Calculated properties

DD-RSH-CAM gives rhombohedral ordered In0.4Al0.6N in R3m, rhombohedral ((0001)-plane biaxial strain: +1%) a computed minimum direct band gap of 2.525 eV.
r2SCAN predicts that orthorhombic YSn in Cmcm, orthorhombic has a minimum optical phonon frequency ω_min at the Γ point (imaginary modes negative) of 72.26 1/cm.
PBEsol gives tetragonal SrPtSi3 in I4mm, tetragonal (P = 5 GPa) a minimum optical phonon frequency ω_min at the Γ point (imaginary modes negative) of 127.2 1/cm.
PBEsol predicts that ScCu2Sn3 in P6/mmm (remark: without LO-TO splitting) has a maximum zone-center phonon frequency (no LO-TO splitting) of 212 1/cm.
HSE06 gives rhombohedral Mg2HgZn2Se5 in R3m, rhombohedral (under uniaxial strain of +1% in the [11-20] direction) a mean strain normal to the load axis of -0.319 %.
HSE06 gives rhombohedral Zn5SSe2Te2 in R3m, rhombohedral an E_form of -0.4 eV per atom.
HSE06 predicts that hexagonal La2Cu2I in P-6m2, hexagonal (constrained to the La2Ni2I lattice) has an electronic density of states near the Fermi level (within about 0.2 eV) of 0.620 states/eV per atom.
PBEsol gives rhombohedral AgNbO3 in R-3c, rhombohedral a modulus of rigidity (Hill average) of 64.82 GPa, an isotropic Young's modulus in the Voigt–Reuss–Hill (VRH) scheme of 174.8 GPa, an elastic stiffness c11 of 294.6 GPa, an elastic stiffness c12 of 131.8 GPa and an elastic stiffness c13 of 155.3 GPa.
HSE12 gives Ba4PoTe3 in Pm-3m a computed energy gap of 2.5 eV.
HSE12s gives La2Fe2Al2C in C2/m a volume of 19 Å³ per atom.
WC predicts that orthorhombic CsAuSe in Cmcm, orthorhombic (remark: doubtful: it includes the strain energy of another functional's geometry) has an E_form of -0.7 eV per atom.
SevenNet-0 (machine-learned potential) predicts that tetragonal FeNi3Al4 in P4/mmm, tetragonal has an E_form of -0.6 eV per atom.
PBEsol predicts that cubic CaMgAg4 in F-43m, cubic has a volume of 20 Å³ per atom.
r2SCAN gives orthorhombic RbBa2TaO5 in Immm, orthorhombic ((010)-plane biaxial strain: -1.6%) a lattice constant a of 3.995 Å, a lattice constant b of 6.613 Å, a unit cell dimension c of 11.88 Å, a density of 6.569 g/cm^3, a mean distance to the closest neighbouring atom of 2.264 Å and a shortest Ba nearest-neighbour distance of 2.618 Å.
PET-OMat-S+D3(BJ) (machine-learned potential) predicts that monoclinic CaFeOS in P2_1, monoclinic ((100)-plane biaxial strain: +1.2%) has a highest phonon frequency at q = 0 for the cell used in the calculation of 535.3 1/cm, an E_strain of 2.151 meV per atom and a mean in-plane stress (negative in compression) of 1.553 GPa.
r2SCAN predicts that stannite Cu2ZnSiTe4 (P = 3 GPa) has a volume of 25 Å³ per atom.
PBEsol predicts that rhombohedral NaAgCaPbCl6 in R3, rhombohedral has an E_form of -1.5 eV per atom.
In experiments on Li2O (Fm-3m), the volume is 8.18 Å³/atom (diffraction). rigid-ion Morse (force field) gives cubic Li2O in Fm-3m, cubic a volume of 8 Å³ per atom.
LDA gives AlB2N3 in P63mc (at 8 GPa) a computed minimum direct band gap of 5.050 eV.
r2SCAN+SOC gives CuAl2-type Ta2Ni ((001)-plane biaxial strain: -1.5%) an electronic density of states near the Fermi level (within about 0.2 eV) of 0.894 states/eV per atom, an E_strain of 10.34 meV per atom and a mean in-plane stress (negative in compression) of -7.266 GPa.
OFR2 gives hexagonal TiN in P-6m2, hexagonal (constrained to the MoN lattice) a magnetic moment per atom of 0.4 μB per atom.
HSE06+D3 predicts that monoclinic VSeBr in P2_1/m, monoclinic (P = 4 GPa) has a volume of 21 Å³ per atom.
PBEsol gives RbLiTa2O6 in Pmm2 a density of 7.161 g/cm^3, a mean distance to the closest neighbouring atom of 2.032 Å, a lattice constant a of 3.990 Å, a lattice constant b of 7.964 Å, a unit cell dimension c of 4.016 Å and an average Rb-site bond length (12 nearest neighbors) of 2.854 Å.
AM05 predicts that orthorhombic Ru2CuAl in Pmmm, orthorhombic has an E_form of 0.0 eV per atom.